crystal & space group & case & experiment & method & remark & result \\
\hline
Zn2AuLa3 & P4/mmm & - & - & DFT (PBEsol) & - & lowest q = 0 optical phonon frequency ν_opt (minus sign if imaginary) 55.08 cm^-1 \\
La6Te4SO & C2/m & - & - & DFT (PBEsol) & - & longitudinal wave velocity of the polycrystalline aggregate 4.080 km/s; speed of sound (shear waves, polycrystal) 2.180 km/s; Debye temperature ΘD from the average sound velocity 238.6 K \\
SnPbSeTe & R-3m & - & - & rev-vdW-DF2 & - & calculated lowest direct band-gap energy E_dir 0.282 eV \\
Al3GaN4 & Amm2 & -1.5% biaxial (001) strain at constant perpendicular cell length & Al0.75Ga0.25N (alloy, wurtzite, P63mc): band gap 5.25 eV (film, 300 K, deep-UV photoluminescence) & hybrid DFT (HSE06) & - & calculated lowest direct band-gap energy E_dir 4.546 eV \\
VSi4C5 & P3m1 & - & - & PET-OMat-S (machine-learned potential) & - & lowest q = 0 optical phonon frequency ν_opt (minus sign if imaginary) 110.1 cm^-1 \\
NaAgF2 & R-3m & - & - & PET-MAD-S 1.6+D3(BJ) (machine-learned potential) & - & elastic tensor component C11 45.41 GPa; elastic tensor component C12 25.92 GPa; elastic tensor component C13 38.37 GPa; elastic tensor component C33 170.2 GPa; elastic tensor component C44 -4.37 GPa \\
Au2Nb3 & I4/mmm & uniaxially strained by -1.5% along [100] & - & DFT (PBEsol) & without LO-TO splitting & ω_max(Γ) 248 cm^-1 \\
Zn3HgCd3S7 & R3m & - & - & DFT (r2SCAN) & - & cell volume per atom 22.9 A^3/atom \\
PtZrO4 & I4_1md & - & - & hybrid DFT (HSE06) & without LO-TO splitting & ω_max(Γ) 786 cm^-1 \\
Zn3CdSe3Te & R3m & - & - & DFT (r2SCAN) & - & cell volume per atom 25.6 A^3/atom \\
Rh5Co & P4/mmm & at 3 GPa & - & DFT (r2SCAN) & doubtful: a reported test of magnetic order or of stability may not show what is said of it & largest atomic spin magnetic moment 2.174 Bohr magnetons \\
Al3BN2P2 & P-4m2 & ε_biax = +2.4% in the (001) plane & - & GW (G0W0 from PBE) & - & calculated bandgap energy 1.61 eV \\
La2NiZn & Fm-3m & - & - & BLYP & - & cell volume per atom 26.2 A^3/atom \\
AlTaHf2C4 & Pmmm & - & - & LDA (VWN) & - & electronic DOS in a window of about ±0.2 eV centered on the Fermi energy 0.129 states/eV per atom \\
AlGa2P2As & Imm2 & - & - & AM05 & - & calculated bandgap energy 1.46 eV \\
KMg4Bi3 & P4/mmm & - & - & DFT (PBEsol) & - & volumetric mass density 5.040 g/cm^3; mean NN distance 3.045 Å; unit-cell edge length a 4.753 Å; unit cell dimension c 11.13 Å; first-shell ⟨d⟩ at the Bi site 2.964 Å \\
SnPb2S2Te & P3m1 & - & - & r2SCAN+SOC & - & cell volume per atom 28.4 A^3/atom \\
CuHg2GaTe2SeS & P1 & - & - & DFT (PBEsol) & - & speed of sound (shear waves, polycrystal) 1.673 km/s; Debye temperature ΘD from the average sound velocity 187.3 K \\
Al3N2P & Imm2 & ε_biax = -0.8% in the (001) plane & - & DFT (PBEsol) & - & cell volume per atom 13.0 A^3/atom \\
Lu4S4TeSe & C2/m & on the lattice of Y4S4TeSe & - & PET-MAD-S 1.6 (machine-learned potential) & - & lowest q = 0 optical phonon frequency ν_opt (minus sign if imaginary) 44.03 cm^-1 \\
AgKH2F4 & I422 & - & - & DFT (r2SCAN) & without LO-TO splitting & ω_max(Γ) 1314 cm^-1 \\
PtGe2 & Pnnm & ε_biax = +2% in the (001) plane & - & DFT (PBEsol) & - & lowest q = 0 optical phonon frequency ν_opt (minus sign if imaginary) 73.53 cm^-1 \\
Pt2CdBaO6 & Amm2 & - & - & MACE-MPA-0 (machine-learned potential) & - & enthalpy of formation -1.16 eV/atom \\
Mo8NbTa & P-1 & - & - & BEEF-vdW & - & enthalpy of formation -0.09 eV/atom \\
W2HgZn3O8 & P1 & uniaxially strained by -2.4% along [001] & - & DFT (r2SCAN) & - & calculated lowest direct band-gap energy E_dir 1.527 eV \\
Heusler SnRu2Ti & Fm-3m & - & - & DFT (PBEsol) & - & isotropic Poisson ratio (VRH) 0.282; longitudinal wave velocity of the polycrystalline aggregate 6.151 km/s; speed of sound (shear waves, polycrystal) 3.389 km/s; Debye temperature ΘD from the average sound velocity 455.5 K \\
Ga3BNAs3 & Cm & - & - & DFT (r2SCAN) & - & electronic DOS in a window of about ±0.2 eV centered on the Fermi energy 0.055 states/eV per atom \\
CdAs2PbO6 & R3 & - & - & DFT (r2SCAN) & - & enthalpy of formation -1.15 eV/atom \\
AuPt2Sc3 & P4/mmm & - & - & hybrid DFT (HSE06) & - & electronic DOS in a window of about ±0.2 eV centered on the Fermi energy 0.438 states/eV per atom \\
W2Pt2TiHf & Imm2 & - & - & hybrid DFT (HSE06) & - & Debye temperature ΘD from the average sound velocity 296.6 K \\
SrBe2P2 & I4/mmm & - & - & MACE-MPA-0 (machine-learned potential) & - & bulk elastic modulus 66 GPa \\
B5N3PAs & Imm2 & +1.5% shear deformation between [001] and [100] & - & GFN1-xTB (tight binding) & - & lowest q = 0 optical phonon frequency ν_opt (minus sign if imaginary) 169.5 cm^-1 \\